* HfP₂S₆ (space group Fdd2): HSE06 calculated E_gap 3.35 eV
* GeSSe, free-standing 2D crystal: PBE (remark: doubtful: the gap is so narrow that the bands may be crossed or inverted) calculated E_gap 0.11 eV
* ordered Ga₀.₇₅Al₀.₂₅N (space group Amm2), +2% strain along [010], no Poisson relaxation: PBE calculated E_gap 2.19 eV; vs lab value: Ga0.75Al0.25N (alloy, P63mc): band gap 3.95 eV (film, 106 nm, 300 K, spectroscopic ellipsometry)
* β′-Ni₂TiAl: MS2 calculated E_gap 0.00 eV; vs lab value: band gap 0 eV (Heusler, a metal, no gap)
* ordered Ga₀.₅Al₀.₅Sb (space group P3m1): PBE+D3 calculated E_gap 0.15 eV
* InAlS₃ (space group Cm), -3% strain along [010], no Poisson relaxation: GW (G0W0@PBE) calculated E_gap 1.60 eV
* IrPdGe₂ (space group Pmc2₁): PBE calculated E_gap 0.00 eV
* LuAlHfO₅ (space group Amm2), at 6 GPa: HSE06@PBE calculated E_gap 5.71 eV
* antifluorite Li₂Se: PBE+D3(BJ) calculated E_gap 2.91 eV
* MgBeSe₄ (space group P2₁/c), lattice parameters set to MgBeTe₄ values: HSE06@PBE calculated E_gap 1.85 eV
* WSSe, free-standing 2D crystal, biaxial in-plane strain ε = +1.5%: PBE0@PBE calculated E_gap 2.77 eV
* cubic perovskite LaScO₃: revTPSS calculated E_gap 2.79 eV; vs lab value: LaScO3 (Pnma): band gap 6.0 eV (onset of optical conductivity)
* ZrGeO4 (space group Cmmm): HSE06@PBE calculated E_gap 3.09 eV
* cubic NaTaO₃: GW (G0W0@LDA) calculated E_gap 3.92 eV; vs lab value: NaTaO3 (phase not stated): band gap 4.0 eV (powder, NiO-loaded photocatalyst)
* NiV₂O₆ (space group P1̄): PBEsol calculated E_gap 0.60 eV
* W2MoO9 (space group Cmmm), +3.6% biaxial strain in the (001) plane, other dimensions held: HSE06@PBE calculated E_gap 1.78 eV